Calculated properties

Task: estimate the HSE06 result for Be$_2$Al$_5$Si$_2$As$_9$ (C222$_1$).
Answer: computed band gap 1.82 eV

Task: estimate the HSE06 result for Cd2I2BrCl (Cmc21).
Answer: magnetic moment per atom 0.00 μ_B/atom

Task: estimate the r2SCAN result for the (001) surface of Zn5Ga16Sn3SbAs23 (P1).
Answer: specific surface energy 0.65 J/m²

Task: estimate the r2SCAN result for the (30-31) surface of Cu3As (P63/mmc).
Answer: electron work function 4.73 eV

Task: estimate the r2SCAN result for ZnBeO$_2$ (Pna2$_1$).
Answer: mass density 4.91 g cm⁻³, formation energy with respect to competing phases 27 meV atom⁻¹ and cohesive energy 5.02 eV atom⁻¹

Task: estimate the r2SCAN result for Cu$_3$S$_2$ (R$\bar{3}$m).
Answer: modulus of rigidity 23 GPa and Young's modulus of elasticity 64 GPa

Q: What does r2SCAN give for ScMg$_2$Rh$_3$ (P$\bar{3}$m1)?
A: The volume is 15.3 Å3/atom.

Q: What does r2SCAN give for LaUS$_2$ (R$\bar{3}$m)?
A: The site magnetic moment (max.) is 2.51 μ_B, the magnetization is 0.37 T, the Fermi-level spin polarization magnitude is 13 % and the energy of the lowest non-ferromagnetic order relative to the ferromagnetic state is 10 meV per magnetic atom.

Q: What does PBEsol give for Sr3(BO3)2 (R-3c)?
A: The heat of formation is -2.93 eV atom⁻¹.

Q: What does PBE0 give for MnSc14HfO24 (P-1) (remark: the magnetic order is undecided)?
A: The magnetic moment per atom is 0.12 μ_B/atom.

Q: What does PBE0 give for GaAl3O6 (R-3c)?
A: The computed E$_g$^dir is 7.77 eV, the mass density is 4.68 g cm⁻³ and the formation energy with respect to competing phases is 17 meV atom⁻¹.
When GaAl3O6 (alloy, R-3c) is measured, the band gap is 7.88 eV (film, XPS energy-loss onset).

Q: What does r²SCAN+rVV10 give for a Li$_3$In$_7$P$_8$(100) slab (I$\bar{4}$m2)?
A: The specific surface energy is 0.77 J/m².

Task: estimate the r2SCAN result for YIn$_7$O$_{12}$ (R$\bar{3}$).
Answer: modulus of rigidity 66 GPa and Young's modulus of elasticity 176 GPa

Q: What does r²SCAN+rVV10 give for Cs$_2$Sb$_3$As$_3$Te (P$\bar{1}$)?
A: The B$_0$ is 10 GPa.

Q: What does r²SCAN+U give for Ba$_{10}$CoMo$_9$O$_{40}$ (I$\bar{4}$)?
A: The modulus of rigidity is 25 GPa and the Young's modulus of elasticity is 66 GPa.

Task: estimate the the study of doping limits (r²SCAN, against HSE06's band edges) result for YAl$_3$C$_3$ (P6$_3$/mmc).
Answer: p-type Fermi-level pinning energy above the valence-band maximum 0.01 eV and E$_C$ − E$_F$ at the n-type doping limit -1.13 eV